Calculated properties

Formula  Symmetry  Theory  Result  expt.
orthorhombic Ba2Ga2O5  Imma, no. 74  r2SCAN  electron mass (along b) 0.23 m_e; electron mass (along c) 0.26 m_e; electron mass (along a) 0.27 m_e  -
V3OF11  P21  r2SCAN+U+rVV10  electron mass (along a) 17 m_e; electron mass (along b) 19 m_e  -
Nb3O2Cl5  Pnnm  r2SCAN  electron mass (along a) 1.3 m_e; electron mass (along c) 7.9 m_e; electron mass (along b) 45 m_e  -
triclinic Mg3Te4O11  P-1, no. 2  r2SCAN  electron mass (at 9° from [10−1]) 0.84 m_e; electron mass (at 12° from b) 0.90 m_e; electron mass (at 4° from [1−11]) 2.3 m_e  -
Li4SiSe4  Cmcm  r2SCAN  electron mass (along c) 0.38 m_e; electron mass (along a) 0.50 m_e; electron mass (along b) 3.5 m_e  -
BaMn2TiSi2O10  P21/m  r2SCAN+U  electron mass (along a) 2.7 m_e; electron mass (along b) 3.5 m_e  -
monoclinic C14H10O5  C2/c, no. 15  r2SCAN+rVV10  electron mass (along b) 2.9 m_e; electron mass (along c) 4.1 m_e  -
trigonal AgCdScBr6  P-31c, no. 163  r2SCAN+rVV10  electron mass (in the ab plane) 1.7 m_e; electron mass (along c) 5.2 m_e  -
rhombohedral Y3PdO6  R-3, no. 148  r2SCAN  electron mass (in the ab plane) 11 m_e; electron mass (along c) 14 m_e  -
K3Cr4O12(PO4)  Cc  r2SCAN  electron mass (along b) 16 m_e; electron mass (at 5° from a) 18 m_e; electron mass (at 5° from the normal to the ab plane) 41 m_e  -
triclinic NaMg2(SO3)2(OH)·H2O  P-1, no. 2  r2SCAN+rVV10  electron mass (at 19° from the normal to the ac plane) 2.5 m_e; electron mass (at 14° from [101]) 2.9 m_e; electron mass (at 13° from [1−1−1]) 4.8 m_e  -
SrMg2Hf2O7  I4/mmm  r2SCAN  electron mass (in the ab plane) 0.40 m_e; electron mass (along c) 5.5 m_e  -
rhombohedral Cs3Tb3PuS8  R-3m, no. 166  r2SCAN+rVV10  electron mass (in the ab plane) 6.9 m_e  -
monoclinic Sb2P5O16  Pc, no. 7  r2SCAN  electron mass (at 11° from the normal to the bc plane) 4.5 m_e; electron mass (along b) 14 m_e; electron mass (at 11° from c) 18 m_e  -
triclinic C24H20N4O4  P-1, no. 2  r2SCAN+rVV10  electron mass (at 2° from [11−1]) 1.9 m_e; electron mass (at 6° from [1−1−1]) 5.3 m_e; electron mass (at 14° from [1−11]) 7.5 m_e  -
orthorhombic La2AgGaTe5  Cmc21, no. 36  r2SCAN+rVV10  electron mass (along a) 0.18 m_e; electron mass (along c) 1.1 m_e; electron mass (along b) 2.3 m_e  -
Cs3Tb3NpS8  R-3m  r2SCAN+rVV10  electron mass (in the ab plane) 2.6 m_e  -
SrZnCl4  I41/a  r2SCAN+rVV10  electron mass (in the ab plane) 0.41 m_e; electron mass (along c) 0.52 m_e  -
C17H22N2O2  P1  r2SCAN+rVV10  electron mass (at 15° from a) 0.97 m_e; electron mass (at 15° from the normal to the ac plane) 1.8 m_e  -
trigonal CdMnSe2  P3m1, no. 156  r2SCAN+rVV10  electron mass (in the ab plane) 0.19 m_e; electron mass (along c) 0.23 m_e  -
orthorhombic SbOF  Pbca, no. 61  r2SCAN+rVV10  electron mass (along a) 0.75 m_e; electron mass (along c) 0.79 m_e; electron mass (along b) 0.84 m_e  -
monoclinic C6H8Cl2N4  C2/c, no. 15  r2SCAN+rVV10  electron mass (along b) 20 m_e; electron mass (at 10° from the normal to the bc plane) 20 m_e; electron mass (at 10° from c) 24 m_e  -
rhombohedral Tl4Dy3ErS8  R-3m, no. 166  r2SCAN+rVV10  electron mass (in the ab plane) 1.2 m_e; electron mass (along c) 0.70 m_e  -
trigonal TlCaUBr6  P-31c, no. 163  r2SCAN+U  electron mass (in the ab plane) 2.3 m_e; electron mass (along c) 3.4 m_e  -
CuCr(PO4)2  P21/m  r2SCAN+U  electron mass (along b) 3.4 m_e; electron mass (along a) 8.2 m_e  -
CsAuPo  Pmma  r2SCAN+rVV10  electron mass (along a) 0.20 m_e; electron mass (along b) 0.61 m_e; electron mass (along c) 0.80 m_e  -
Ti3W(PO4)6  R3  r2SCAN  electron mass (in the ab plane) 19 m_e; electron mass (along c) 16 m_e  -
hexagonal BaMnH9  P63/mmc, no. 194  r2SCAN  electron mass (in the ab plane) 2.6 m_e; electron mass (along c) 0.69 m_e  -
P  P-3m1  r2SCAN+rVV10  electron mass (in the ab plane) 0.22 m_e; electron mass (along c) 0.67 m_e  P (black phosphorus, Cmce): electron mass 0.38 m_e (single crystal, cyclotron mass, field perpendicular to ab plane, 10.4 meV, cyclotron resonance); P (orthorhombic black phosphorus, Cmce): electron mass 0.047 m_e (single crystal, along c, time-resolved ARPES)
CsTl3Se2  C2/m  r2SCAN+rVV10  electron mass (at 7° from c) 0.31 m_e; electron mass (at 7° from the normal to the bc plane) 0.49 m_e; electron mass (along b) 0.51 m_e  -
triclinic Rb2Cr2UO10  P-1, no. 2  r2SCAN  electron mass (at 4° from [1−11]) 42 m_e  -
monoclinic Mg3HfZr2N6  C2/m, no. 12  r2SCAN  electron mass (along b) 0.36 m_e; electron mass (at 12° from the normal to the ab plane) 0.38 m_e; electron mass (at 12° from a) 0.43 m_e  -